According to r2SCAN+U, MgMnO(PO4) (Cc) has a cell volume per atom of 11 A^3/atom.
At the r²SCAN level, Mg3PdCu (Cmcm) shows a cell volume per atom of 17 A^3/atom.
According to r2SCAN+rVV10, TiSe (P-6m2) has a cell volume per atom of 17 A^3/atom. As measured, TiSe (P63/mmc) has a volume of 17.06 Å³/atom (diffraction).
According to r²SCAN, Ru3Rh5 (Pmm2) has a cell volume per atom of 14 A^3/atom.
According to r²SCAN, ZrTaNi6 (Pmma) has a cell volume per atom of 12 A^3/atom.
According to r2SCAN+rVV10, Sn3SbAs2 (P-3m1) has a cell volume per atom of 25 A^3/atom.
At the r2SCAN+U level, Li16Mn7SiTe8O48 (R3) shows a cell volume per atom of 9 A^3/atom.
According to r²SCAN, KPd4Sn2 (I4/mcm) has a cell volume per atom of 20 A^3/atom.